Computed values

With mBEEF, we obtain for tetragonal Ba₂SrIn [P4/mmm, no. 123] a calculated bandgap of 0.00 eV. With GFN1-xTB (tight binding), we obtain for C [R-3m] (+1.2% uniaxial strain along [0001]) a calculated bandgap of 0.00 eV. In experiments on unstrained C (diamond, Fd-3m), the band gap is 5.5 eV. With DFT (LDA), we obtain for cubic MgNbCuNi [F-43m, no. 216] (on the lattice of MgNbIrNi) a calculated bandgap of 0.00 eV. With DFT (LDA), we obtain for rhombohedral ZrS₂ [R-3m, no. 166] a calculated bandgap of 0.67 eV. Experimentally, ZrS2 (P-3m1) has a band gap of 1.78 eV (single crystal, optical absorption). Calculations on orthorhombic Sc₄In₂AsTe [Cmmm, no. 65] with DFT (r2SCAN) yield a calculated bandgap of 0.00 eV. With hybrid DFT (HSE06), we obtain for rhombohedral Rb₂InLaI₆ [R3, no. 146] (at 1 GPa) a calculated bandgap of 3.18 eV. With DFT (PBEsol), we obtain for orthorhombic GeSi₇ [Pmm2, no. 25] a calculated bandgap of 0.40 eV. Calculations on monoclinic Ag₂Ga₂TeSe₃ [C2, no. 5] with HSE12s yield a calculated bandgap of 1.45 eV.